A Pd-on-Al substitution (PdAl) in L21 AlNbRu<sub>2</sub> (1 in 8) was studied in HSE06, where its DOS near E<sub>F</sub> (about ±0.4 eV) equals 0.309 states/eV per atom.
Within r²SCAN+SOC, Se substituting for Te in VSiTe (P4/nmm) (1 in 8) is found to have a DOS near E<sub>F</sub> (about ±0.4 eV) of 0.546 states/eV per atom.
Within HSE06, a neutral Mg-on-Cu antisite (MgCu) in CuMg<sub>3</sub>Pd (Cmcm, #63) (30-atom cell) is found to have a DOS near E<sub>F</sub> (about ±0.4 eV) of 0.273 states/eV per atom.
Within GGA-PBEsol, a Sc-on-Bi substitution (ScBi) in anti-ThCr2Si2-type BiLa<sub>2</sub>O<sub>2</sub> (1 in 5) is found to have a DOS near E<sub>F</sub> (about ±0.4 eV) of 0.263 states/eV per atom.
A neutral Fe-on-Zn antisite (FeZn) in C<sub>2</sub>Fe<sub>4</sub>GaZn (P-6m2, #187) (32-atom cell) was studied in r²SCAN, where its DOS near E<sub>F</sub> (about ±0.4 eV) equals 0.520 states/eV per atom, its spin polarization P close to the Fermi level equals -49.41 %, its total magnetization of the cell equals 27.49 μ_B and its maximum atom-resolved spin moment equals 3.053 μ_B.
Within r²SCAN, monoclinic FeCo2InN (P2/m) is found to have a DOS near E<sub>F</sub> (about ±0.4 eV) of 0.457 states/eV per atom, a spin polarization P close to the Fermi level of -56.25 % and a maximum atom-resolved spin moment of 2.275 μ_B.
Within vdW-DF3-opt2, Ba<sub>2</sub>O<sub>32</sub>Ta<sub>15</sub> (R-3, #148) is found to have a DOS near E<sub>F</sub> (about ±0.4 eV) of 0.203 states/eV per atom.
Within GGA-PBEsol, substitutional Na on the Co site in CoO2Pt delafossite (1 in every 7 substituted) (remark: doubtful) is found to have a DOS near E<sub>F</sub> (about ±0.4 eV) of 0.491 states/eV per atom.
O substituting for N (next to 4 Ti and 2 Zr) in ZrTi3N4 (I4/mmm) (1 in 16) was studied in HSE06 (remark: doubtful: the cell isn't fully relaxed), where its DOS near E<sub>F</sub> (about ±0.4 eV) equals 0.328 states/eV per atom.
Within GGA-PBEsol, a Cu-on-Au substitution (CuAu) (6-fold site) in Au<sub>5</sub>Ba<sub>2</sub>Pt<sub>5</sub> (Pmmm, #47) (1 in 10) is found to have a DOS near E<sub>F</sub> (about ±0.4 eV) of 0.468 states/eV per atom.
Within LDA, P substituting for N in ZrTiN (Pmmn) (1 in 8) is found to have a DOS near E<sub>F</sub> (about ±0.4 eV) of 0.695 states/eV per atom.
An Ag-on-Rh substitution (AgRh) (site 2 of 2) in Ir<sub>5</sub>Rh<sub>3</sub> (P4/mmm, #123) (8.33% Ag) was studied in revTPSS, where its DOS near E<sub>F</sub> (about ±0.4 eV) equals 1.117 states/eV per atom.
P substituting for S (site 6 of 8) in Ta2WVS8 (P3m1) (1 in 24) was studied in HSE06+D3(BJ) (remark: doubtful: the cells may be in different spin or electronic states, so their differences needn't come from the stated change), where its DOS near E<sub>F</sub> (about ±0.4 eV) equals 0.275 states/eV per atom, its spin polarization P close to the Fermi level equals -6.17 % and its total magnetization of the cell equals 5.981 μ_B.
A Cu-on-Zn substitution (CuZn) in BaGe<sub>2</sub>YZn<sub>2</sub> (P6<sub>3</sub>/mmc, #194) (1 in 12) was studied in HSE06 (remark: doubtful: the cells may be in different spin or electronic states, so their differences needn't come from the stated change), where its DOS near E<sub>F</sub> (about ±0.4 eV) equals 0.335 states/eV per atom, its spin polarization P close to the Fermi level equals 24.05 %, its total magnetization of the cell equals 3.668 μ_B and its maximum atom-resolved spin moment equals 0.180 μ_B.
A neutral Sc-site vacancy (VSc) in Ru<sub>3</sub>ScTi<sub>2</sub> (P4/mmm, #123) (54-atom cell) was studied in optB88-vdW (remark: doubtful), where its DOS near E<sub>F</sub> (about ±0.4 eV) equals 0.454 states/eV per atom.
S substituting for As (site 2 of 2) in Y4SiAs2Se (I-4m2) (1 in 8) was studied in GGA-PBEsol, where its DOS near E<sub>F</sub> (about ±0.4 eV) equals 0.207 states/eV per atom.
Within GGA-PBEsol, a Ge-on-Mg substitution (GeMg) in AlB2-type B<sub>2</sub>Mg (1 in 8) is found to have a DOS near E<sub>F</sub> (about ±0.4 eV) of 0.223 states/eV per atom.
Within HISS, P substituting for S (site 2 of 2) in Y4AlS3 (Cmmm) (1 in 12) is found to have a DOS near E<sub>F</sub> (about ±0.4 eV) of 0.252 states/eV per atom.
Within r²SCAN+SOC, Ag<sub>2</sub>Mg<sub>4</sub>Pd (R-3m, #166) is found to have a DOS near E<sub>F</sub> (about ±0.4 eV) of 0.311 states/eV per atom.
Within r²SCAN+D3(BJ), a Sc-on-W substitution (ScW) (next to 6 Se) in SSe<sub>3</sub>TaW (P3m1, #156) (1 in 6) is found to have a DOS near E<sub>F</sub> (about ±0.4 eV) of 0.450 states/eV per atom.
Ti4GaC3 (P63/mmc) was studied in HSE06, where its DOS near E<sub>F</sub> (about ±0.4 eV) equals 0.191 states/eV per atom.
A Cu-on-Ni substitution (CuNi) in AlHfNiPd (P6<sub>3</sub>mc, #186) (1 in 8) was studied in r²SCAN, where its DOS near E<sub>F</sub> (about ±0.4 eV) equals 0.484 states/eV per atom.
Within TM, a two-dimensional structure of AgP<sub>2</sub>S<sub>6</sub>V (remark: not the ground state) is found to have a DOS near E<sub>F</sub> (about ±0.4 eV) of 0.232 states/eV per atom, a spin polarization P close to the Fermi level of 44.42 % and a maximum atom-resolved spin moment of 1.697 μ_B.
Within HSE06, a Sn-on-Bi substitution (Sn<sub>Bi</sub>) in Bi<sub>2</sub>Hf<sub>6</sub>V (P31m, #157) (1 in 6) is found to have a DOS near E<sub>F</sub> (about ±0.4 eV) of 0.581 states/eV per atom.
Within GGA-PBEsol, Ba3MnSb2O9 (P-3m1) is found to have a DOS near E<sub>F</sub> (about ±0.4 eV) of 0.132 states/eV per atom, a spin polarization P close to the Fermi level of 49.12 % and a maximum atom-resolved spin moment of 3.927 μ_B. Experiment gives Ba3MnSb2O9 (C2/c) an ordered moment of 4.08 μB (for Mn, 2.3 K, powder neutron diffraction).
Within GGA-PBEsol, a Zn-on-Ga substitution (ZnGa) in CaGaGeRh<sub>2</sub> (I4mm, #107) (1 in 5) is found to have a DOS near E<sub>F</sub> (about ±0.4 eV) of 0.418 states/eV per atom.
Within r²SCAN+rVV10, AsCNbTi (P-3m1, #164) is found to have a DOS near E<sub>F</sub> (about ±0.4 eV) of 0.269 states/eV per atom.
Within BEEF-vdW, a neutral Ti-site vacancy (VTi) (site 3 of 5) in C<sub>4</sub>Ti<sub>7</sub>Zr (Pm, #6) (36-atom cell) is found to have a DOS near E<sub>F</sub> (about ±0.4 eV) of 0.684 states/eV per atom.
Within optPBE-vdW, a Si-on-Ga substitution (SiGa) (11-fold site) in Ga<sub>5</sub>IrTi (P4/mmm, #123) (20% Si) is found to have a DOS near E<sub>F</sub> (about ±0.4 eV) of 0.508 states/eV per atom.
IrPtGe2 (P21/m) was studied in GAM, where its DOS near E<sub>F</sub> (about ±0.4 eV) equals 0.208 states/eV per atom.
Within rVV10, S<sub>10</sub>Ta<sub>2</sub>W<sub>3</sub> (P1, #1) is found to have a DOS near E<sub>F</sub> (about ±0.4 eV) of 0.352 states/eV per atom.
Within GGA-PBEsol, a neutral Ir-on-Co antisite (IrCo) in CoGa<sub>2</sub>Ir (Fm-3m, #225) (32-atom cell) is found to have a DOS near E<sub>F</sub> (about ±0.4 eV) of 0.457 states/eV per atom, a spin polarization P close to the Fermi level of 10.61 % and a maximum atom-resolved spin moment of 0.531 μ_B.